- InGeSbS (P3m1): r2SCAN+rVV10 volume per atom 28.2 Å³/atom
- AgBSnO$_4$ (I-4): MS-PBEl effective mass of electrons 0.32 m_e
- MgZnO$_2$ (P4/mmm), under uniaxial strain of -1.5% in the [110] direction: HSE06 calculated band gap E$_g$ 3.37 eV; vs observed: Mg0.5Zn0.5O (alloy): band gap 4.5 eV (film)
- KTaO$_3$ (Pm-3m), +3.6% shear, axes [110] and [001]: r2SCAN0 calculated band gap E$_g$ 4.50 eV; vs observed: unstrained KTaO3 (perovskite, Pm-3m): band gap 3.5 eV
- wurtzite InAs (P6$_3$mc): PET-OMAD-S (machine-learned potential) volume per atom 28.3 Å³/atom; vs observed: InAs (F-43m): volume 27.79 Å³/atom (diffraction)
- MgCd4SeTe4 (R3m): PBEsol ΔE$_f$ -0.50 eV/atom
- LiMgTlF$_4$ (I4mm): mBEEF volume per atom 15.7 Å³/atom
- B$_2$PAs (Pmc2$_1$): GFN1-xTB (tight binding) volume per atom 12.5 Å³/atom
- SrN$_3$Cl (P2$_1$/m): PBEsol+D3(BJ) volume per atom 16.0 Å³/atom
- GaSb$_4$As$_5$ (Cm): PBEsol (remark: without LO-TO splitting) highest Γ-point phonon frequency 265 cm^-1
- BiO$_2$ (C2/c): PET-MAD-S 1.6 (machine-learned potential) volume per atom 14.2 Å³/atom; vs observed: volume 13.98 Å³/atom (diffraction)
- CdO (P6$_3$/mmc): PET-OMAD-S (machine-learned potential) elastic Debye temperature θ$_D$ 247.6 K; vs observed: CdO (Fm-3m): Debye temperature 450 K
- K2CaCdSb2 (P-4m2): PBEsol G$_{VRH}$ 13.26 GPa, polycrystalline Young's modulus (Hill) 33.47 GPa, stiffness matrix element C11 48.62 GPa, stiffness matrix element C12 10.69 GPa, stiffness matrix element C13 14.13 GPa
- chalcopyrite AgGaS$_2$: r2SCAN stiffness matrix element C44 23.91 GPa, isotropic Poisson ratio (VRH) 0.366, longitudinal sound velocity v$_l$ (polycrystalline) 4.552 km/s, polycrystalline transverse sound velocity 2.090 km/s, elastic Debye temperature θ$_D$ 252.1 K; vs observed: C44 24.1 GPa (chalcopyrite, Brillouin scattering), Poisson's ratio 0.37, Debye temperature 255 K (T -> 0 K)
- Ga2SbSe4 (I4/m): PBEsol volume per atom 25.0 Å³/atom
- Ru$_2$CoAl$_3$ (P4/mmm): r2SCAN volume per atom 12.7 Å³/atom
- Li$_2$MgH$_4$ (I4/mmm): PBEsol volume per atom 10.3 Å³/atom
- CoIrGe$_2$ (Pmn2$_1$), +2% [010] uniaxial strain, lateral dimensions fixed: PET-MAD-S 1.6 (machine-learned potential) lowest zone-center optical phonon frequency (negative if imaginary) 88.64 cm^-1
- HP-Bi$_2$O$_3$, biaxial ε$_∥$ = +1.6%, (0001) plane: r2SCAN+D4 mean clamped-ion dielectric constant 6.160, n$_{avg}$ (long-wavelength limit, mean over directions) 2.482, extraordinary minus ordinary refractive index 0.054; vs observed: unstrained Bi2O3 (monoclinic, P21/c): refractive index 2.45 (at 589 nm, only one index listed)
- FeCo$_5$Ge$_2$ (I4/mmm): PBEsol+DMFT largest long-lived d-shell local moment in the paramagnetic state 2.008 μB, largest instantaneous d-shell moment m$_{inst}$ 2.398 μB
- Be$_2$CdHgTe$_4$ (I-4): PBEsol lowest zone-center optical phonon frequency (negative if imaginary) 39.07 cm^-1
- In4AlN2As3 (R3m), on the lattice of Ga4AlN2As3: r2SCAN (remark: without LO-TO splitting) highest Γ-point phonon frequency 637 cm^-1
- In4B2N4AsP (Cm): PET-OMat-S (machine-learned potential) lowest zone-center optical phonon frequency (negative if imaginary) 76.65 cm^-1
- Ga$_5$P$_4$Sb (I-4m2): HSE06 calculated smallest valence-to-conduction band gap at the same k-point 1.466 eV
- Zn3STeSe (Cc): Stillinger-Weber (force field) bulk modulus B$_0$ 81 GPa
- LaScV$_2$O$_8$ (I-4m2): PET-MAD-S 1.6 (machine-learned potential) G$_{VRH}$ 42.34 GPa, polycrystalline Young's modulus (Hill) 113.6 GPa, maximum zone-centre vibrational frequency of the computational cell 897.1 cm^-1, ΔE$_{mix}$ vs. I41/amd LaVO$_4$ and I41/amd ScVO$_4$ 58.57 meV per atom, isotropic Poisson ratio (VRH) 0.341, longitudinal sound velocity v$_l$ (polycrystalline) 6.428 km/s
- Ni$_2$Ga$_2$Sn (P-3m1), ε$_{biax}$ = -4.5% in the (0001) plane, all other strains zero: HSE03 (remark: without LO-TO splitting) highest Γ-point phonon frequency 279 cm^-1
- Ti$_2$SSe$_3$ (P-3m1): r2SCAN (remark: doubtful: it includes the strain energy of another functional's geometry) ΔE$_f$ -1.35 eV/atom
- MgCd$_4$Se$_5$ (R3m): r2SCAN (remark: doubtful: two programs disagree under PBEsol) κ$_L$,c(300 K) 5.188 W/(m K)
- InGaZnO$_4$ (R3m): PET-MAD-S 1.6 (machine-learned potential) volume per atom 11.6 Å³/atom
- BeZnS2 (P-4m2): PET-OMat-S (machine-learned potential) lowest zone-center optical phonon frequency (negative if imaginary) 144.7 cm^-1, isotropic average of the lattice thermal conductivity tensor at room temperature 23.82 W/(m K), phonon thermal conductivity perpendicular to the c-axis at room temperature 26.92 W/(m K), κ$_L$,c(300 K) 17.63 W/(m K), isotopically pure lattice thermal conductivity κ$_{pure}$ at room temperature, averaged over x, y and z 26.03 W/(m K)
- CsAuCaTe2 (Cmme): HSE06 calculated band gap E$_g$ 2.64 eV